DFT results

PtLiSi [F-43m, no. 216] by GGA-PBEsol → volume 15.2 Å³/atom
LiC [Immm, no. 71] by HSE06@PBE → calculated smallest direct gap 4.651 eV
Fe3NiB2 [Cmcm, no. 63], +2% (001) biaxial strain by WC → density of states within about 0.4 eV of the Fermi level 0.780 states/eV per atom, spin polarisation near the Fermi level -13.96 %, largest spin moment on one atom 2.091 μB
MoB [I41/amd], -1.2% biaxial strain in the (110) plane by DFT-LDA → volume 9.9 Å³/atom; vs experiment: unstrained MoB (I41/amd): volume 10.23 Å³/atom (diffraction)
LiSrGaP2 [I-4m2] by GGA-PBEsol → energy of formation -0.79 eV/atom
InGe [I-4m2, no. 119] by GGA-PBE → volume 23.6 Å³/atom
Co2VSi [Fm-3m, no. 225] by GGA-PBE → elastic constant C12 185.1 GPa, elastic constant C44 134.0 GPa, largest spin moment on one atom 1.084 μB, Poisson's ratio (Hill average) 0.316, longitudinal speed of sound in a polycrystal 6.929 km/s, transverse speed of sound in a polycrystal 3.593 km/s
Ba3Ti2SnO9 [Cmmm, no. 65], [100] axis strained uniaxially by -2.4% by GGA-PBE → calculated band gap 2.33 eV
PbTiCSn [P3m1, no. 156], at 8 GPa by r²SCAN → density of states within about 0.4 eV of the Fermi level 0.484 states/eV per atom
Zr2V12GaPb11 [P-6m2, no. 187] by GGA-PBE → volume 19.3 Å³/atom
WMo3S8 [Pmm2] by PET-OMAD-S+D3(BJ) (machine-learned potential) → energy of formation -1.08 eV/atom
Zr3Ge3N8 [R3, no. 146] by PET-OMat-S (machine-learned potential) → energy of formation -0.67 eV/atom
Ba2RuNbO6 [P4/mmm, no. 123] by GGA-PBE → density of states within about 0.2 eV of the Fermi level 0.258 states/eV per atom, spin polarisation near the Fermi level -40.90 %, largest spin moment on one atom 0.944 μB
2H-WSe2 [P63/mmc], +1.6% biaxial strain in the (0001) plane, other dimensions held by r²SCAN → calculated smallest direct gap 1.496 eV; vs experiment: unstrained WSe2 (2H, P63/mmc): smallest direct gap 1.78 eV (single crystal, 117 K, A exciton series limit, n = 2 to 5, thickness above 200 nm, exciton absorption series)
TaNb2C3 [Immm, no. 71] by LAK → density of states within about 0.2 eV of the Fermi level 0.314 states/eV per atom
Sc4YN5 [I4/mmm, no. 139] by PET-MAD-S 1.6+D3(BJ) (machine-learned potential) → volume 11.9 Å³/atom
AlB3N4 [P-6m2] by HSE → calculated smallest direct gap 4.853 eV
LiAg3Cl4 [C2/m, no. 12], +3% (001) biaxial strain by r2SCAN+rVV10 → calculated smallest direct gap 1.829 eV
GeSi2N4 [R3m, no. 160], [0001] axis strained uniaxially by -3% by GFN1-xTB (tight binding) → energy relative to the unstrained cell 11.08 meV/atom, uniaxial stress, positive in tension -12.61 GPa
antimony(III) oxide (Sb2O3) [Fdd2, no. 43] by r2SCAN+D3(BJ)-ATM (remark: doubtful: it relaxed to a cell whose proportions differ from the given one's by over 8%) → calculated smallest direct gap 3.361 eV; vs experiment: Sb2O3 (orthorhombic, Pccn): optical gap 3.3 eV
Hf2Rh [I4/mcm, no. 140], +2% (100) biaxial strain by PET-OMAD-S (machine-learned potential) → volume 19.1 Å³/atom
CsGeI2Br [Pmmm, no. 47], +1% (001) biaxial strain by GGA-PBEsol → lowest optical phonon at the zone centre (negative if imaginary) -80.22 cm⁻¹
wurtzite indium(III) phosphide by HSE06@PBE → calculated smallest direct gap 1.418 eV; vs experiment: InP (P63mc): band gap 1.42 eV (nanostructure, 300 K, photoluminescence)
Cu2CoSnS4 [Fmm2], +1% uniaxial strain along [001] by GGA-PBEsol → calculated band gap 0.00 eV
Sr2TaSnO6 [C2/m, no. 12] by r2SCAN+rVV10 (remark: doubtful: it includes the strain energy of another functional's geometry) → energy of formation -2.88 eV/atom
HfZrTi2Se8 [Pmm2, no. 25] by HSEsol → calculated smallest direct gap 0.656 eV
15R-zinc sulphide, -2% (0001) biaxial strain by PET-OMAD-S (machine-learned potential) → volume 18.7 Å³/atom; vs experiment: unstrained ZnS (15-layer polytype, R3m): volume 19.85 Å³/atom (diffraction)
Ba2YTaF12 [C222] by BLYP (remark: doubtful) → hole mass (harmonic mean over directions) 6.155 m_e
H2CdO2 [Cm] by GW (G0W0 from PBE) → calculated smallest direct gap 3.364 eV
Zn2Al2O5 [P63/mmc, no. 194] by HSE → calculated band gap 3.88 eV
Sn4Ge4SeTe7 [Cm, no. 8] by PET-MAD-S 1.6 (machine-learned potential) → shear modulus (Hill average) 16.35 GPa, Young's modulus (Hill average) 40.48 GPa, Poisson's ratio (Hill average) 0.238, longitudinal speed of sound in a polycrystal 2.834 km/s, transverse speed of sound in a polycrystal 1.661 km/s, elastic Debye temperature 175.6 K
MoSSe, sheet by GGA-PBEsol (remark: doubtful) → electron affinity 4.37 eV